Calculated properties

DFT (r2SCAN) gives orthorhombic Au1 Ba2 Ge1 Si2 (Fmmm) a resistivity × MFP, worst axis of 164 ×10⁻¹⁶ Ω m². DFT (r2SCAN) gives orthorhombic Ge1 Ni2 Se3 (Imm2) a mean Bader atomic volume of nickel of 14.1 Å^3, a mean Bader atomic volume of germanium of 18.3 Å^3 and a mean Bader atomic volume of selenium of 25.2 Å^3. DFT (r2SCAN) predicts that TlCd(NO2)3 (R3) has a volume per atom of 13.9 Å³/atom. Measurements on it find a volume of 14.07 Å³/atom (diffraction). DFT (r2SCAN) gives monoclinic Br1 Ge1 O4 Pa1 (C2/m) an energy offset between the first and second valence bands of 0.39 eV. DFT (r2SCAN) gives trigonal intermetallic ZrTiCr4 (P-3m1) (remark: metallic, and in good metals electrons carry most of the heat) a Pugh's ratio B/G of 2.26, a longitudinal elastic wave velocity (vl) of 5.35 km s⁻¹, a transverse wave speed cT of 2.82 km s⁻¹, a mean sound velocity vm of 3.16 km s⁻¹, a Debye temperature of 386 K and a theoretical minimum κL of 1.0 W/(m·K). DFT (r2SCAN) gives natisite-type Li2TiGeO5 a pressure coefficient of the band gap dE_g/dP of 20.2 meV/GPa, a computed volumetric deformation potential of the energy gap of -1.91 eV, a computed V(∂Eg^dir/∂V) of -2.43 eV and a B of 94.7 GPa. r2SCAN+rVV10 predicts that monoclinic C19H13N (C2/c) has a volume per atom of 9.1 Å³/atom. DFT (r2SCAN) gives tetragonal Nb4NiAs (niobium nickel arsenide) (P4/mcc) a mean net atomic charge of Nb from Bader analysis of 0.62 e, a mean net atomic charge of Ni from Bader analysis of -1.26 e and a mean net atomic charge of As from Bader analysis of -1.21 e.